With PET-OMAD-S (machine-learned potential), we obtain for Y6WO12 (R-3) (pressurized to 4 GPa) a cell volume per atom of 12.9 Å³/atom. Experiment gives Y6WO12 (R-3) at ambient pressure a volume of 13.48 Å³/atom (diffraction). With OFR2, we obtain for chromium monosilicide (CrSi) (Pm-3m) a DOS within ~0.2 eV of EF of 0.800 states/eV per atom, an average vF of 3.333 10⁵ m/s, a spin polarization near EF of -53.88 % and a maximum local spin moment of 1.760 μB. Calculations on IrCr2AsO8 (Cmmm) with MACE-MPA-0 (machine-learned potential) (remark: without LO-TO splitting) yield an ω_max(Γ) of 763 cm^-1. With PBEsol, we obtain for CuAg4 (Immm) a DOS within ~0.2 eV of EF of 0.252 states/eV per atom, an arithmetic mean of the Voigt and Reuss shear moduli of 29.84 GPa, a VRH-averaged elastic modulus E of 82.95 GPa, a ν (Hill average) of 0.390, a polycrystalline P-wave velocity of 3.973 km s⁻¹ and a vt (polycrystal) of 1.686 km s⁻¹. Calculations on Hf3ZrSb2As2 (P-6m2) with r2SCAN yield a cell volume per atom of 21.8 Å³/atom. Calculations on Ti2Fe (I4/mmm) with r2SCAN yield an a-axis length of 2.975 Å, a unit cell dimension c of 9.539 Å, a calculated density of 5.961 g/cc, a mean distance to the closest neighbouring atom of 2.555 Å, a d_min(Fe–first shell) of 2.555 Å and a longest Fe bond length in the first coordination shell of 2.555 Å. Calculations on Na2MgTiS4 (I-42m) with PBEsol yield a C13 of 14.59 GPa, a C33 of 116.2 GPa, a C44 of 3.85 GPa and a ν (Hill average) of 0.365. With optB88-vdW, we obtain for RuOCl2 (Immm) (pressurized to 4 GPa) a DOS within ~0.2 eV of EF of 0.259 states/eV per atom and an average vF of 6.866 10⁵ m/s.